DFT results

enargite-type copper thiophosphate, palladium incorporated on the copper sublattice (Pd_Cu) (site 1 of 2), 1 out of 12 by r2SCAN → theoretical widest gap near the Fermi level 1.094 eV, theoretical gap between filled and empty levels 0.000 eV
YSc2In3N6 in #123 by HISS → theoretical widest gap near the Fermi level 1.967 eV, theoretical gap between filled and empty levels 1.967 eV
K2HF in #166, neutral hydrogen vacancy (V_H), 52-atom simulation cell by HSE12 → theoretical widest gap near the Fermi level 3.121 eV, theoretical gap between filled and empty levels 1.644 eV, net spin moment of the cell 1 μB, largest spin moment on one atom 0.014 μB
ScInAlN3 in #15, neutral aluminum on the indium site (Al_In), 36-atom simulation cell by r2SCAN → theoretical widest gap near the Fermi level 2.381 eV, theoretical gap between filled and empty levels 2.381 eV
brownmillerite-type dicalcium aluminate by DD-RSH-CAM → theoretical widest gap near the Fermi level 7.230 eV, theoretical gap between filled and empty levels 7.230 eV
K2SiH6 in Fm-3m, neutral Si vacancy, 36-atom cell by HSE06 → theoretical widest gap near the Fermi level 3.030 eV, theoretical gap between filled and empty levels 3.030 eV
YAgSSe in #35 by HSE06 → theoretical widest gap near the Fermi level 1.861 eV, theoretical gap between filled and empty levels 1.861 eV
Rb3KZnP2 in #160 by PBEsol → theoretical widest gap near the Fermi level 0.851 eV, theoretical gap between filled and empty levels 0.851 eV
Ga10Al6PSe13S2 in #156, large pair separation by r2SCAN+D3(BJ) (remark: doubtful: the run may have ended in a false, metastable or unconverged electronic or spin state) → theoretical widest gap near the Fermi level 0.509 eV, theoretical gap between filled and empty levels 0.000 eV
gadolinium oxyorthosilicate in #14 by r2SCAN → theoretical widest gap near the Fermi level 4.659 eV, theoretical gap between filled and empty levels 4.659 eV; vs measured: band gap 5.95 eV (monoclinic, single crystal)
OsGa2 in #70, aluminum incorporated on the gallium sublattice (Al_Ga), 1 out of 24 by r2SCAN+D3(BJ)+SOC → theoretical widest gap near the Fermi level 0.840 eV, theoretical gap between filled and empty levels 0.840 eV
chalcopyrite copper aluminum diselenide, tellurium incorporated on the aluminum sublattice (Te_Al), x_Te = 10% by HISS (remark: doubtful) → theoretical widest gap near the Fermi level 1.216 eV; vs measured: undoped CuAlSe2 (I-42d): band gap 2.67 eV (295 K)
chromyl fluoride in #14 by DSH (remark: doubtful: this method may have relaxed the cell to another structure than the given one) → theoretical widest gap near the Fermi level 7.184 eV, theoretical gap between filled and empty levels 7.184 eV
TiVO3 in #161, neutral oxygen vacancy (Vac_O), 40-atom simulation cell by optB88-vdW → theoretical widest gap near the Fermi level 0.287 eV, theoretical gap between filled and empty levels 0.287 eV
Ba3SSe2 in #15, antimony incorporated on the sulfur sublattice (Sb_S), 1 out of 6 by LDA → theoretical widest gap near the Fermi level 1.361 eV, theoretical gap between filled and empty levels 0.000 eV
Sr2HgP2 in #36, sodium incorporated on the strontium sublattice (Na_Sr) (5-fold site), x_Na = 25% by PBEsol → theoretical widest gap near the Fermi level 0.498 eV, theoretical gap between filled and empty levels 0.000 eV
In3P2As in #5, neutral phosphorus on the indium site (P_In) (site 1 of 3), 36-atom simulation cell by RS-DDH (remark: doubtful: the step to a band edge, which was taken from another method's bands, may not hold here) → theoretical widest gap near the Fermi level 0.722 eV, theoretical gap between filled and empty levels 0.722 eV
Bi3SbS3Te3 in #8, arsenic incorporated on the sulfur sublattice (As_S) (next to 3 Bi), 1 out of 9 by HSE06+D3(BJ) → theoretical widest gap near the Fermi level 0.492 eV, theoretical gap between filled and empty levels 0.000 eV
ordered ZnS0.375Te0.625 in #6, aluminum incorporated on the zinc sublattice (Al_Zn) (site 6 of 8), 1 out of 16 by LDA → theoretical widest gap near the Fermi level 0.608 eV, theoretical gap between filled and empty levels 0.000 eV
Hf2TiSiO8 in #119 by DD-r2SCANH → theoretical widest gap near the Fermi level 6.539 eV, theoretical gap between filled and empty levels 6.539 eV
ordered In0.625Ga0.375As in #6 by HSE06 → theoretical widest gap near the Fermi level 0.529 eV, theoretical gap between filled and empty levels 0.529 eV
NiCdF6 in #148 by r2SCAN+rVV10 → theoretical widest gap near the Fermi level 2.020 eV, theoretical gap between filled and empty levels 2.020 eV
InGa5P6 in P-4m2, neutral Ga-on-P antisite (site 2 of 3), 24-atom cell by PBEsol (remark: doubtful) → theoretical widest gap near the Fermi level 0.205 eV
Fr2NaTlF6 in Fm-3m by r2SCAN0 → theoretical widest gap near the Fermi level 6.656 eV, theoretical gap between filled and empty levels 6.656 eV